## perovskite BiInO₃ [No. 33], +2.4% (001) biaxial strain
DFT (PBEsol) results
low-frequency dielectric constant: 47
measured: BiInO3 (Pnma): static permittivity 45 (film, impedance analyser)

## Al₄CO₄ [No. 36], uniaxially strained by +2% along [010]
r2SCAN meta-GGA results
low-frequency dielectric constant: 6

## Ga₂TeSSe [No. 9]
r2SCAN meta-GGA results
low-frequency dielectric constant: 9

## AcKSe2 [R-3m], on the lattice of AcTlSe2
DFT (PBEsol) results
low-frequency dielectric constant: 12

## Y₂BiSbSe₆ [No. 6], at the lattice parameters of Y₂BiSbS₆
r2SCAN meta-GGA results
remark: doubtful
low-frequency dielectric constant: 27

## monoclinic Ga₂O₃, -2.4% (100) biaxial strain
r2SCAN meta-GGA results
low-frequency dielectric constant: 11
measured: unstrained Ga2O3 (C2/m): static permittivity 10 (approximate)

## Rb₂InGaH₄ [No. 38]
r2SCAN meta-GGA results
remark: doubtful
low-frequency dielectric constant: 9

## Li₇O₂Cl₃ [No. 139], under 6 GPa
r2SCAN meta-GGA results
low-frequency dielectric constant: 12

## BaMgLi₂V₂O₈ [No. 147]
DFT (PBEsol) results
low-frequency dielectric constant: 11

## Mg2Cd2STe3 [Cm], at 0.5 GPa
DFT (PBEsol) results
remark: doubtful
low-frequency dielectric constant: 9

## FrK₂F₃ [No. 164], +2.4% strain along the [0001] axis, no transverse cell relaxation
DFT (PBEsol) results
low-frequency dielectric constant: 9

## Sr2SiN2F2 [P-3m1]
DFT (PBEsol) results
low-frequency dielectric constant: 8

## Rb₂AsOF₅ [No. 107], under biaxial strain of +1% in the (110) plane, other dimensions fixed
DFT (PBEsol) results
low-frequency dielectric constant: 6

## NaLi₂BrI₂ [No. 139], under 3 GPa
DFT (PBEsol) results
low-frequency dielectric constant: 9

## ordered Mg₀.₅Zn₀.₅S [No. 33], +1% (001) biaxial strain
r2SCAN meta-GGA results
low-frequency dielectric constant: 8

## CuCNS [P63mc], -0.5% biaxial strain in the (10-10) plane
DFT (PBEsol) results
low-frequency dielectric constant: 6